Simulation summary

- TiSe2 [P63/mmc, No. 194]: rev-vdW-DF2 DOS within ~0.4 eV of EF 0.504 states/eV per atom
- BiAs3Se6(010) surface [P21/m, No. 11], 5.7 Å thick: HSE06 theoretical band gap 1.0 eV
- beta-PbO2 [P42/mnm]: optB88-vdW E_form -0.9 eV/atom [measured: formation enthalpy -277.4 kJ/mol (plattnerite, 298.15 K)]
- Ti4NbAl11 [P4mm], Zr substituting for Nb, 1 in 4: r2SCAN+D3(BJ) substitution energy E_sub 0.1 eV
- AgCu3Zn4 [P4/mmm, No. 123]: LDA DOS within ~0.4 eV of EF 0.246 states/eV per atom
- Nb4VGe3 [I4/mcm, No. 140]: PET-MAD-S 1.6 (machine-learned potential) (remark: without LO-TO splitting) highest phonon wavenumber at q = 0 (without LO–TO splitting) 318 cm-1
- HfTiSn [P-62m, No. 189]: PBEsol DOS within ~0.4 eV of EF 0.692 states/eV per atom
- SnGe4C [I-4m2], (100) surface, 5.7 Å film, hydrogen-capped: PBEsol DOS within ~0.2 eV of EF 0.064 states/eV per atom, surface energy referenced to the bulk and molecular H2 -0.124 J/m2
- Ba2Ca2MnCoN4 [Cm, No. 8]: WC (remark: doubtful: it includes the strain energy of another functional's geometry) E_form -0.9 eV/atom
- Fe2Pt3Ni [P4/mmm, No. 123]: r²SCAN V/N 14 A^3/atom
- PtN2 [Pa-3, No. 205], ruthenium replacing platinum, 1/8 substitution: PBE0 (remark: doubtful: the run may have ended in a false, metastable or unconverged electronic or spin state) theoretical maximum gap around the Fermi energy 1.361 eV, theoretical HOMO-LUMO energy gap ΔEHL 0.000 eV, net μ_spin per cell 0.250 μB, maximum spin magnetic moment on a single atom 0.015 μB
- YRh4CuGa2 [P4/mmm, No. 123], cadmium replacing gallium (14-fold site), 1/8 substitution: r2SCAN+D3(BJ) substitution energy E_sub 1.2 eV
- Pt2Ga2Al [P-3m1], Sn substituting for Ga, 1 in 18: r²SCAN substitution energy E_sub 0.8 eV
- In2Ge2O7 [Fd-3m, No. 227], platinum replacing indium, 1/8 substitution: HSE06 theoretical maximum gap around the Fermi energy 2.300 eV, theoretical HOMO-LUMO energy gap ΔEHL 2.300 eV, net μ_spin per cell 1 μB, maximum spin magnetic moment on a single atom 0.575 μB [measured: undoped In2Ge2O7 (C2/m): band gap 4.43 eV]
- delafossite ScCuO2 [R-3m, No. 166]: HSE06 theoretical band gap 3.7 eV [measured: optical gap 3.88 eV (3-layer polytype, powder, UV-vis absorption spectra)]
- ZrPtAl [P-62m, No. 189]: r²SCAN (remark: doubtful: the cells may differ in a second way, such as a distortion that only some of them made, so their differences needn't come from the stated change) mean nearest-neighbour (NN) spacing 2.678 Å, length of lattice vector a 6.797 Å, lattice constant c 3.984 Å
- Zr4AuIn3 [P4/mmm]: MS0 DOS within ~0.4 eV of EF 0.628 states/eV per atom
- Ga2BP3 [Cm, No. 8]: HISS theoretical smallest direct gap 2.592 eV, hole effective mass mh* harmonically averaged over directions 0.263 m_0
- AgCuTl2Cl6 [I4/mmm], Ga substituting for Tl, 1 in 8: rMS-RPBEl DOS within ~0.4 eV of EF 0.242 states/eV per atom
- MnNi2Zn [I4/mmm, No. 139]: r²SCAN magnetic moment per atom 1.1 Bohr magnetons per atom
- Mn2Ga2Sn(10-10) surface [P-3m1, No. 164], 3.8 Å thick: PBEsol+DMFT theoretical band gap 0.0 eV
- W3Se5S [Cm, No. 8]: LDA (remark: doubtful) conduction-band effective mass 0.67 m_0
- Pb6Cd2TeSSe6 [I4mm, No. 107]: HSE06 (remark: doubtful: the cell and its end members may not have kept one structure) formation energy referenced to the P4mm phases of Pb3CdSSe3 and Pb3CdTeSe3 5.774 meV per atom
- Cd2HgSe2Te [Cm, No. 8], neutral tellurium antisite on the selenium site (next to 3 Cd and 1 Hg), 36-atom host supercell: sX-LDA theoretical maximum gap around the Fermi energy 0.580 eV, theoretical HOMO-LUMO energy gap ΔEHL 0.580 eV